Computed values

formula	space group	system	functional	remark	result	measured
Cu2SnS3	Fdd2	(010) surface, 5.7 Å film	r2SCAN	-	electron affinity χ 4.88 eV	-
Zr2PdAl	P4/mmm, tetragonal	(110) surface, 4.2-Å-thick slab	LDA	doubtful: it includes the strain energy of another functional's geometry	surface energy 1.96 J/m2	-
Mg7Au	Fm-3m	neutral Au-on-Mg antisite (next to 2 Au and 10 Mg), 64-atom cell	HISS	doubtful	density of states within about 0.4 eV of the Fermi energy 0.420 states/eV per atom	-
Nb8Mn	I4/mmm, tetragonal	-	HSE06	-	computed energy gap 0.00 eV	-
Ge3C4	Cm, monoclinic	P on the Ge site (site 4 of 6), on 1 of 18 sublattice sites	LDA	-	density of states within about 0.4 eV of the Fermi energy 0.155 states/eV per atom	-
ordered CdS0.25Se0.75	Amm2, orthorhombic	neutral Se interstitial, pure-element reservoirs, 32-atom supercell	PBEsol	-	formation energy 1.44 eV	-
α-SnO	P4/nmm	Y substituting for Sn, 1 in 16	vdW-DF3-opt1	-	density of states within about 0.4 eV of the Fermi energy 0.114 states/eV per atom	-
CaLaCo4Ge4	P4/mmm, tetragonal	(101) surface, 3.7-Å-thick slab	HSE06	doubtful	density of states within about 0.2 eV of the Fermi energy 0.277 states/eV per atom	-
Mg5Pt3	I4/mcm	(101) surface, 9.4 Å film	r2SCAN	-	mean nearest-neighbour distance 2.632 angstrom; vertical distance between the film's topmost and bottommost nuclei 8.683 angstrom; min. internuclear distance 2.534 angstrom	-
RhCu2Al3	P-3m1, trigonal	(11-20) surface, 4.2-Å-thick slab	HSE06	doubtful	density of states within about 0.2 eV of the Fermi energy 0.300 states/eV per atom	-
Np2Ni2In	P4/mbm, tetragonal	(100) surface, 10.5-Å-thick slab	rVV10	not the ground state	density of states within about 0.2 eV of the Fermi energy 1.925 states/eV per atom; spin polarisation near the Fermi level 63.22 %; max. atomic spin moment m_s 3.839 μ_B	-
TaVRuAl	F-43m, cubic	-	LDA	-	computed energy gap 0.00 eV	-
ordered BaS0.2Se0.8	Immm, orthorhombic	-	MACE-MPA-0 (machine-learned potential)	-	enthalpy of formation -2.06 eV atom⁻¹	-
Ca5Ir3S9O3	P-62m, hexagonal	-	vdW-DF-cx	-	density of states within about 0.4 eV of the Fermi energy 0.528 states/eV per atom; max. atomic spin moment m_s 0.002 μ_B	-
Pt3Pd3Ge2Si	P-6	-	AM05	doubtful: it includes the strain energy of another functional's geometry	enthalpy of formation -0.57 eV atom⁻¹	-
CoI2O6	P21, monoclinic	(100) surface, 10.8-Å-thick slab	r2SCAN+rVV10	-	computed energy gap 1.69 eV	bulk CoI2O6 (P21): band gap 3.7 eV (powder, optical absorption edge)